Computed values

[PBEsol] Hf2O8TiZr [Pm]: volume = 11 Å³ per atom
[r2SCAN] Al3La2O9Y [Cmmm]: volume = 11 Å³ per atom
[TPSS] NaCl-type yttrium monoselenide: volume = 24 Å³ per atom [measured: volume 23.19 Å³/atom (diffraction)]
[r2SCAN] MoN3Ti2 [Immm]: volume = 10 Å³ per atom
[r2SCAN] Ni3Sn2Sb2 [C2/m], +1% biaxial strain in the (001) plane: volume = 18 Å³ per atom
[MACE-MPA-0 (machine-learned potential)] GeNbO4 [P2/c]: volume = 11 Å³ per atom
[SevenNet-0 (machine-learned potential)] AlGa2InN3P [Pm]: volume = 15 Å³ per atom
[SevenNet-0 (machine-learned potential)] sodium metaphosphate [R-3c]: volume = 15 Å³ per atom [measured: NaPO3 (P21/c): volume 13.12 Å³/atom (diffraction)]
[MACE-MPA-0 (machine-learned potential)] AlLa2O6Ru [Fm-3m]: volume = 12 Å³ per atom
[PBEsol] As4Ga3In [P-43m], +1.2% (001) biaxial strain: volume = 24 Å³ per atom
[SevenNet-l3i5+D3(BJ) (machine-learned potential)] Ba2O6SnTi [Amm2], ε_[001] = -2%, uniaxial: volume = 14 Å³ per atom
[PBEsol] rocksalt tin arsenide, 3 GPa: volume = 22 Å³ per atom